Calculated properties

compound; symmetry; theory; remark; result; experiment
hcp lanthanum; -; PBEsol; without LO-TO splitting; ω_max(Γ) 84 cm^-1; -
BaCa2Bi2; P-3m1, trigonal; PBE; -; calculated band gap 1.11 eV; -
Bi2RuFeO6; P4/mmm, tetragonal; r2SCAN; -; magnetic moment per atom 0.62 μB per atom; -
cubic KTO; -; rSCAN; -; calculated minimum direct band gap 3.246 eV; smallest direct gap = 4.35 eV (single crystal, spectroscopic ellipsometry)